1. ZrSiSe(100) surface in P4/nmm, t$_{film}$ = 5.4 Å: r2SCAN E$_{surf}$ 1.77 J m-2
2. ZrSSe, sheet: SCAN (remark: doubtful) ionization potential (IP) 6.21 eV
3. Si$_2$CGe(100) surface in Pmn2$_1$, t$_{film}$ = 6.8 Å: LDA (remark: doubtful: it includes the strain energy of another functional's geometry) E$_{surf}$ 1.43 J m-2
4. fcc Cu(110) surface, t$_{film}$ = 6.3 Å: r2SCAN (remark: doubtful) density of states within about 0.2 eV of the Fermi energy 0.328 states/eV per atom
5. Nb$_2$ScLaO$_8$ in I$\bar{4}$: SevenNet-l3i5+D3(BJ) (machine-learned potential) volume per atom 12.6 Å³/atom
6. zinc-blende AlP in F-43m, (110) surface, 5.8 Å film: r2SCAN (remark: doubtful: it includes the strain energy of another functional's geometry) E$_{surf}$ 1.11 J m-2
7. FeLiP in P4/nmm: r2SCAN cell parameter a 3.672 Å, unit cell dimension c 5.842 Å; vs measured: a = 3.696 Å (single crystal)
8. AlRe$_2$ in I4/mmm, Mn$_\text{Re}$ defect, on 1 of 18 sublattice sites: PBEsol density of states within about 0.4 eV of the Fermi energy 0.451 states/eV per atom